{"compound": "cesium sodium lanthanum chloride Cs2NaLaCl6", "space_group": "P4/mmm, No. 123", "system": "at 2 GPa", "method": "r2SCAN", "V/N [Å³ per atom]": 31.0}
{"compound": "scandium ruthenium carbide Sc3RuC4", "space_group": "Immm, No. 71", "system": "-3% biaxial strain in the (001) plane", "method": "PBEsol", "V/N [Å³ per atom]": 10.8, "observed": "unstrained Sc3RuC4 (Immm): volume = 11.51 Å³/atom (293 K, diffraction)"}
{"compound": "SrAg2Ga", "space_group": "R-3m", "method": "PET-OMat-S (machine-learned potential)", "V/N [Å³ per atom]": 25.2}
{"compound": "MgGaP2C2", "space_group": "Pmm2, No. 25", "method": "PBEsol", "V/N [Å³ per atom]": 17.0}
{"compound": "ordered Hg0.5Zn0.5Se", "space_group": "P3m1, No. 156", "method": "SevenNet-l3i5 (machine-learned potential)", "V/N [Å³ per atom]": 27.1}
{"compound": "SnGe", "space_group": "Imm2", "method": "LDA", "V/N [Å³ per atom]": 28.2}
{"compound": "tin magnesium selenide SnMgSe2", "space_group": "P-6m2, No. 187", "method": "rev-vdW-DF2", "V/N [Å³ per atom]": 33.2}
{"compound": "zirconium niobium carbide ZrNbC2", "space_group": "P-6m2, No. 187", "method": "PBE", "V/N [Å³ per atom]": 12.6}